Ba2CaSeO6 (Fm-3m)
functional: HSE
computed band gap: 4.26 eV

WZ InAs
functional: HSE06+D3
computed band gap: 0.65 eV
measured: InAs (wurtzite, P63mc): band gap 0.48 eV (nanostructure, 10 K, polarized photocurrent spectroscopy)

Cu1 Sb1 Se1 (Pnma, #62)
functional: r2SCANh
computed band gap: 0.46 eV

Ag1 Al1 Cd2 Se4 (I-42m, #121)
functional: G0W0 with spin-orbit coupling
computed band gap: 2.01 eV

Ca3Rh2Sb3 (Cmcm)
functional: HSE
computed band gap: 0.00 eV

Ba2 Ge2 O7 Zn1 (P-421m, #113)
functional: HSE
computed band gap: 5.04 eV

Bi2 Ca1 O4 (C2/c, #15)
functional: HSE
computed band gap: 3.88 eV

Ge1 S8 Si1 Sr4 (Pmc21, #26)
functional: HSE
computed band gap: 3.41 eV

O48 Si16 W7 Zr1 (C2, #5)
functional: r2SCAN+U
computed band gap: 1.95 eV

InSbSe (P-3m1)
functional: HSE
computed band gap: 0.43 eV

olivine-type LiScSiO4
functional: HSE
computed band gap: 6.66 eV

BiCd2SbO6 (P21)
functional: r²SCAN
computed band gap: 2.25 eV

As1 Hg1 Li1 O4 (Pnma, #62)
functional: HSE
computed band gap: 2.49 eV

Mg2 P2 Se6 (R-3, #148)
functional: evGW0
computed band gap: 3.78 eV

Ba1 Ca11 O16 Sr4 (I4/mmm, #139)
functional: r2SCAN0
computed band gap: 5.95 eV

Ga1 K1 S6 Si2 (P1, #1)
functional: HSE
computed band gap: 4.41 eV

Ru1 Se2 (Pnnm, #58)
functional: HSE
computed band gap: 1.38 eV
measured: Ru1 Se2 (Pa-3): band gap 0.9 eV

Ga16 O32 Sn7 Tc1 (Cm, #8)
functional: HSE
computed band gap: 2.80 eV

CuCd2GaTe4 (Pmn21)
functional: HSE
computed band gap: 1.34 eV

Ba1 Bi1 Gd1 O6 Sr1 (P-1, #2)
functional: r²SCAN
computed band gap: 2.45 eV

As2 S1 Te2 (P21/c, #14)
functional: HSE
computed band gap: 1.21 eV

Cu1 Gd3 O6 (Ia-3, #206)
functional: HSE
computed band gap: 1.46 eV

C5 Ga3 Zr3 (P63/mmc, #194)
functional: r²SCAN
computed band gap: 0.00 eV

Ba2 O8 Sr1 V2 (R3m, #160)
functional: HSE
computed band gap: 5.35 eV

Li1 Na1 S1 (P4/nmm, #129)
functional: r²SCAN
computed band gap: 3.88 eV

Pd1 Ru1 Sc2 (P4/mmm, #123)
functional: HSE
computed band gap: 0.00 eV

β-Li3PO4 (Pmn21, #31)
functional: HSE
computed band gap: 8.01 eV
measured: Li3PO4 (Pnma): optical gap 8.16 eV (single crystal, 293 K, optical absorption edge at K = 100 cm-1)

Pt3 Zr5 (P63/mcm, #193)
functional: r²SCAN
computed band gap: 0.00 eV
measured: band gap 0 eV (a metal, no gap)

theta-Al2O3 (C2/m)
functional: an optimally tuned hybrid
computed band gap: 8.41 eV
measured: band gap 7.4 eV (θ)

CuNiSe2 (P3m1)
functional: r²SCAN
computed band gap: 0.00 eV

Al31 B1 C16 S8 Se8 (P1, #1)
functional: r2SCANh
computed band gap: 2.35 eV

Rb2Pt(BrO3)6 (R-3)
functional: r²SCAN
computed band gap: 2.96 eV